Fe2Al2As2O9 [Pbam]
functional: r2SCAN+U
net moment: 0.00 μB per atom

monoclinic Bi2MgO2F4 [#14]
functional: HSE06
volume: 13.2 Å³ per atom

half-Heusler HfRhSb [F-43m]
functional: optB86b-vdW
energy of formation: -0.91 eV per atom

tetragonal CaPb4Se5 [#139]
functional: HSE06
computed band gap: 1.09 eV

monoclinic CeCuS2 [#14]
functional: r²SCAN
remark: the magnetic order is undecided
largest atomic moment: 0.99 μB
magnetisation: 0.14 T
lead of parallel spins over the best other order: 1 meV per magnetic atom

monoclinic Al10Si2O19 [#6]
functional: r2SCAN, at 300 K with vibrations
volume at 300 K with vibrations by r2SCAN: 11.27 Å³ per atom

orthorhombic K2CuAsS4 [#70]
functional: HSE06
computed least direct gap: 2.05 eV

cubic Ti4CN3 [#221]
functional: r²SCAN
shear modulus: 210 GPa
Young's modulus: 507 GPa

trigonal Mg3B4H2 [#164]
functional: vdW-DF3-opt2
density: 2.17 g/cm³
energy above competing phases: 79 meV/atom
states at Fermi level: 0.20 per eV per atom

NiAs-type MgTe [P63/mmc]
functional: r2SCAN+rVV10
density: 4.85 g/cm³
energy above competing phases: 23 meV/atom
cohesive energy: 3.17 eV/atom
measured: MgTe (phase not stated): cohesive energy = 2.86 eV per atom (heats of formation); MgTe (wurtzite, P63mc): density = 3.85 g/cm³

NaAl4W3Re4O27 [Pc], (100) surface
functional: r²SCAN
surface energy: 0.99 J/m²

CaFe2O4-type BaLa2O4
functional: r²SCAN
energy of formation: -3.43 eV per atom

monoclinic HBO2 [#9]
functional: r²SCAN
volume: 6.9 Å³ per atom
measured: HBO2 (P21/c): volume = 8.87 Å³/atom (diffraction)

tetragonal Be3SiP2Se2(114) [#115]
functional: r²SCAN
surface energy: 0.88 J/m²

Ba2ZrF8 [Pnma]
functional: BSE on r2SCAN
linear dichroism of the F K edge: 1.14 Mb
depth of the F K edge's first peak under the conduction band by the Bethe-Salpeter equation: 3.4 eV

rhombohedral RbNaSnSbBr [#160]
functional: HSE06+D3
computed band gap: 1.71 eV

hexagonal NaAgZn4Sc2O8 [#194]
functional: r²SCAN
bulk modulus: 134 GPa

Ru2OsGa3Al3 [P4/nmm]
functional: r²SCAN
density: 9.08 g/cm³
energy above competing phases: 57 meV/atom
cohesive energy: 4.95 eV/atom
states at Fermi level: 0.03 per eV per atom

orthorhombic Rb2ErCl5 [#62]
functional: r2SCAN+rVV10
remark: 4f levels left out
computed least direct gap: 5.38 eV

hexagonal Sc2PdB3C3Bi [#174]
functional: Boltzmann equation in r2SCAN
remark: without scattering by electrons
ratio of the lattice thermal conductivity in r2SCAN at 300 K in the best direction to that in the worst: 12.4
lattice thermal conductivity in r2SCAN at 300 K in the worst direction: 2.39 W/(m K)
mean lattice thermal conductivity at 300 K by the Boltzmann equation in r2SCAN: 20.48 W/(m K)

rhombohedral Ta2Pb2CS2 [#166]
functional: vdW-DF3-opt2
energy of formation: -0.67 eV per atom

monoclinic HfSi2O6 [#5]
functional: HSE06
computed band gap: 6.88 eV

Pt2TiO6 [P42/mnm], temperature: 300
functional: HSE06
lattice thermal conductivity in its best direction at 300 K by the Boltzmann equation in HSE06: 40.56 W/(m K)
mean lattice thermal conductivity with one isotope of each element at 300 K by the Boltzmann equation in HSE06: 34.28 W/(m K)
share of the heat-carrying phonons' scattering that is by four-phonon collisions at 300 K by the Boltzmann equation in HSE06: 2.6 %
free path beyond which half of the heat is carried at 300 K by the Boltzmann equation in HSE06: 105.3 nm
lattice thermal conductivity along a at 300 K by the Boltzmann equation in HSE06: 30.49 W/(m K)
lattice thermal conductivity along b at 300 K by the Boltzmann equation in HSE06: 30.49 W/(m K)

triclinic PbBi6O12 [#2], temperature: 300
functional: Boltzmann equation in PET-MAD, on a structure that the potential relaxed and DFT didn't
mean lattice thermal conductivity at 300 K by the Boltzmann equation in a learned potential: 1.03 W/(m K)
lattice thermal conductivity in its best direction at 300 K by the Boltzmann equation in a learned potential: 1.26 W/(m K)
lattice thermal conductivity in its worst direction at 300 K by the Boltzmann equation in a learned potential: 0.88 W/(m K)
ratio of the best direction's lattice thermal conductivity to the worst's at 300 K by the Boltzmann equation in a learned potential: 1.43
mean lattice thermal conductivity with one isotope of each element at 300 K by the Boltzmann equation in a learned potential: 1.03 W/(m K)
mean width of the phonons, as a share of their frequency, at 300 K by the Boltzmann equation in a learned potential: 7.45 %

TaVO4 [I41md]
functional: r2SCAN+U
remark: without scattering by spins
lattice thermal conductivity along a at 300 K by the Boltzmann equation in r2SCAN+U: 11.53 W/(m K)
lattice thermal conductivity along b at 300 K by the Boltzmann equation in r2SCAN+U: 11.53 W/(m K)
lattice thermal conductivity along c at 300 K by the Boltzmann equation in r2SCAN+U: 10.98 W/(m K)
lattice thermal conductivity in its best direction at 300 K by the Boltzmann equation in r2SCAN+U: 11.53 W/(m K)
mean lattice thermal conductivity with one isotope of each element at 300 K by the Boltzmann equation in r2SCAN+U: 11.35 W/(m K)

Rb2ZrAs2 [P-4m2]
functional: HSE06 with spin-orbit coupling
excess of the least direct gap over the band gap by HSE06 with spin-orbit coupling: 0.38 eV
narrowing of HSE06's band gap by spin-orbit coupling: 0.05 eV

trigonal SrMgZnN2 [#143]
functional: r²SCAN
shear modulus: 80 GPa
Young's modulus: 193 GPa

Mo3ReC4 [P-6m2]
functional: r2SCAN, with independent particles
film's extinction coefficient k at 365 nm: 2.91
film's refractive index n at 365 nm: 3.89

Y4CoSc3W4O24 [Cc], (201) surface, no spin
functional: r2SCAN+rVV10
surface energy: 1.67 J/m²

CsHgGaSe3 [C2/c]
functional: r²SCAN
density: 5.60 g/cm³
energy above competing phases: 11 meV/atom
cohesive energy: 2.79 eV/atom

orthorhombic ScTi7O12 [#29]
functional: r²SCAN
largest atomic moment: 0.63 μB
magnetisation: 0.27 T
size of the spin polarisation at Fermi level: 94 %
lead of parallel spins over the best other order: 16 meV per magnetic atom

orthorhombic HfTa8MoGa2 [#66]
functional: r²SCAN
bulk modulus: 188 GPa